| Compound | Symmetry | Case | Theory | Calculated bandgap [eV] | experiment |
|---|---|---|---|---|---|
| vanadium molybdenum silicide V₄MoSi₃ | Cmmm | 2 GPa | r2SCAN-L | 0.00 | - |
| barium lanthanum titanium nitride BaLaTi₂N₅ | P4/mmm | - | WC | 0.00 | - |
| potassium sodium yttrium chloride K₂NaYCl₆ | R3̄ | (0001) biaxial strain, ε = -1.5% | TASK | 7.01 | - |
| Sr-Ga-Bi compound SrGaBi₂ | P4/mmm | - | WC | 0.00 | - |
| tantalum aluminum silicide TaAlSi | P2₁/m | - | r2SCAN | 0.00 | - |
| Ti-V-Ir compound TiVIr₆ | P6̄m2 | 20 GPa | r2SCAN+D3(BJ) | 0.00 | - |
| Al₃Ga₅Te₃Se₅ | P3m1 | - | vdW-DF2 | 0.38 | - |
| Nb-Ni-Al compound NbNi₂Al₈ | Immm | (100) biaxial strain, ε = +3% | HSE06 | 0.00 | - |
| rubidium lead hafnium selenide Rb₂PbHfSe₄ | P1̄ | ordered variant in P2/m | HSE06 | 1.23 | - |
| Bi₂Se₂Te | Pm | - | evGW0@r2SCAN | 0.76 | Bi2Se2Te (alloy, R-3m): band gap 0.25 eV (ARPES at 10-80 K) |
| Ba-Zn-Cd compound Ba₂Zn₇Cd | P4̄m2 | uniaxial strain ∥ [110]: -2% | r2SCAN | 0.00 | - |
| 2H-TaSe2 | P63/mmc | -2.4% uniaxial strain along [1-100] | r2SCAN | 0.00 | unstrained TaSe2 (2H, P63/mmc): band gap 0 eV (a metal, no gap) |